Calculated properties

PBEsol gives Fe_V in KNaVF6 [No. 216] (1/4 substitution) (remark: doubtful) a N(E) within ~0.4 eV of EF of 0.318 states/eV per atom and a spin polarisation near the Fermi level of 97.57 %. PBE predicts that the (1 0 0) surface plane of GaAl4As5 [No. 44] (8.0 Å thick layer) has a VBM depth below vacuum of 5.2 eV. PBE0 predicts that SnGeSi8C10 [No. 6] (remark: doubtful: it includes the strain energy of another functional's geometry) has an alloy formation enthalpy from the R3m parent compounds SnSi4C5 and GeSi4C5 of 0.214 meV per atom. PBEsol predicts that Fe2O3 [No. 167] has a V/N of 8 Å³ per atom. Experiment gives Fe2O3 (C2/c) a volume of 10.07 Å³/atom (293 K, diffraction). PBE predicts that In substituting for Mo in MoReS2Te2 [Imm2] (1 in 4) has a N(E) within ~0.4 eV of EF of 0.415 states/eV per atom. PBE+D3(BJ) predicts that Bi2InSbTeSe5 [Cm] has a V/N of 28 Å³ per atom. PBEsol predicts that a (100)-oriented film of NbSiAs (≈10-Å-thick layer) has a N(E) within ~0.2 eV of EF of 0.406 states/eV per atom. LDA predicts that a freestanding sheet of CuFeCl4 [No. 12] (2 ML) has a N(E) within ~0.2 eV of EF of 0.566 states/eV per atom, a spin polarisation near the Fermi level of -75.36 % and a largest atomic spin magnetic moment of 3.566 μB. PBEsol predicts that W2GeSi3 [Amm2] has a lattice parameter a of 4.571 angstrom, a unit cell dimension b of 4.572 angstrom, a c lattice constant of 7.917 angstrom, a volumetric mass density of 10.53 g/cm³, a mean distance to the closest neighbouring atom of 2.611 angstrom and a minimum distance between any two atoms of 2.591 angstrom. WC gives the (11-20) surface of CdZnTe2 [P3m1] (4.5 Å film) an E_vac − E_CBM of 3.0 eV. HSE06@PBE predicts that delta-ZnCl2 has a calculated band gap of 5.6 eV. WC predicts that the (0001) surface plane of α-Rh2O3 (9.3 Å thick layer) has a VBM depth below vacuum of 5.0 eV.